Calculated properties

Task: estimate the DFT (PBEsol) result for rhombohedral CaScTeSe (space group No. 160).
Answer: K0 61 GPa

Task: estimate the DFT (PBEsol) result for trigonal Ga2AlN3 (space group No. 156) (ε_[0001] = +1%, uniaxial).
Answer: calculated E_gap 2.21 eV
Experiment gives Ga2AlN3 (alloy, P63mc) a band gap of 4.09 eV (film, photoluminescence peak).

Task: estimate the DFT (PBEsol) result for β-tungsten diphosphide.
Answer: DOS within ~0.2 eV of EF 0.180 states/eV per atom, isotropically averaged Drude plasma energy 2.307 eV and orientationally averaged ρλ figure of merit 40.74 10⁻¹⁶ Ω m²

Task: estimate the TPSS result for Ba2PI (space group P-3m1).
Answer: calculated E_gap 1.48 eV

Q: What does PET-MAD-S 1.6 (machine-learned potential) give for trigonal GaAl3As3Sb (space group No. 156) (biaxially strained by +2.4% in the (0001) plane, cell otherwise fixed)?
A: The lowest optical phonon frequency at Γ (imaginary shown as negative) is 48.76 cm⁻¹.

Task: estimate the r2SCAN+SOC result for tetragonal YTaAs (space group No. 139) (+1.5% isotropic strain within the (001) plane).
Answer: DOS within ~0.2 eV of EF 0.592 states/eV per atom, strain-induced change in total energy 7.537 meV/atom and average in-plane normal stress (+ tensile, − compressive) 3.817 GPa

Q: What does DFT (r2SCAN) give for TiAl3-type VPt3 (biaxially strained by +3% in the (100) plane, cell otherwise fixed) (remark: without LO-TO splitting)?
A: The highest-frequency Γ mode without LO–TO splitting is 160 cm⁻¹.

Task: estimate the hybrid DFT (HSE06) result for HfZrGe2As2 (space group P4mm).
Answer: K0 121 GPa